Calculated properties

Task: estimate the r²SCAN result for Mg2RuH6 in Fm-3m (+1% [111] uniaxial strain).
Answer: me* 0.71 m_0

Task: estimate the BEEF-vdW result for ScRhNiSn in F-43m (remark: without LO-TO splitting).
Answer: ω_max(Γ) 227 cm⁻¹

Task: estimate the r²SCAN result for Pt4CoCu5 in C2/m.
Answer: theoretical band-gap energy 0.00 eV

Q: What does N12-SX give for Sn7STe6 in C2/m (on the lattice of Pb7STe6)?
A: The theoretical direct band gap is 0.537 eV.

Task: estimate the HSE06 result for BaRh3Pb2 in P6/mmm (remark: doubtful: it includes the strain energy of another functional's geometry).
Answer: ΔEf -0.44 eV/atom

Task: estimate the B1WC result for MgBi2O6 in P-42_1m (remark: doubtful).
Answer: theoretical band-gap energy 0.27 eV
Experiment gives MgBi2O6 (trirutile, P42/mnm) a band gap of 1.66 eV (powder, UV-Vis diffuse reflectance).

Q: What does EAM (force field) give for Pd3Cu4 in Immm (remark: doubtful: it relaxed to a cell whose proportions differ from the given one's by over 8%)?
A: The Hill shear modulus is 35.88 GPa, the Young's modulus (Voigt–Reuss–Hill average) is 99.21 GPa, the ν_VRH is 0.383, the longitudinal sound speed in the polycrystalline material is 4.288 km s⁻¹, the shear sound speed (polycrystalline) is 1.870 km s⁻¹ and the ΘD (elastic) is 265.6 K.

Task: estimate the r²SCAN result for Y5O7 in C2/m (+3% [010] uniaxial strain).
Answer: a-axis length 10.92 Å, b-axis length 3.353 Å, c lattice constant 9.463 Å, mass density 5.549 g/cm^3, average nearest-neighbor distance 2.274 Å and shortest Y–X distance (X in the first shell) 2.211 Å

Q: What does r2SCAN+D3(BJ)-ATM give for C4H8N2O2Se in P-1 (-1% biaxial strain parallel to (010))?
A: The theoretical direct band gap is 2.721 eV.

Task: estimate the GGA-PBEsol result for wurtzite ZnTe in P63mc.
Answer: average volume per atom 28.0 Å^3/atom
Experimentally, it has a volume of 27.59 Å³/atom (diffraction).

Task: estimate the r²SCAN result for Mg4SSe2Te in Pmm2 (at p = 2 GPa).
Answer: theoretical band-gap energy 2.61 eV

Task: estimate the HSE06 result for AlSnSb in P-3m1 (on the lattice of AlGeSb).
Answer: theoretical direct band gap 1.541 eV

Q: What does PET-OMAD-S (machine-learned potential) give for ZnBe2S2Se in C222?
A: The lowest zone-centre optic mode frequency (negative when imaginary) is 61.59 cm⁻¹.

Q: What does LDA give for ordered Ba0.25Ca0.75O in Cmmm?
A: The average volume per atom is 15.0 Å^3/atom.

Task: estimate the r²SCAN result for Cs2UO2Cl4 in C2/m (+4.5% biaxial strain in the (010) plane, other dimensions held) (remark: without LO-TO splitting).
Answer: ω_max(Γ) 909 cm⁻¹
In experiments on unstrained Cs2UO2Cl4 (C2/m), the highest zone-centre phonon is 922 cm⁻¹ (infrared spectroscopy).

Q: What does r²SCAN give for Mg4RuCu3 in P4/mmm?
A: The mass density is 5.379 g/cm^3, the average nearest-neighbor distance is 2.686 Å, the a-axis length is 4.414 Å, the c lattice constant is 6.162 Å and the mean distance d_avg of the 8 nearest atoms from the Ru site is 2.681 Å.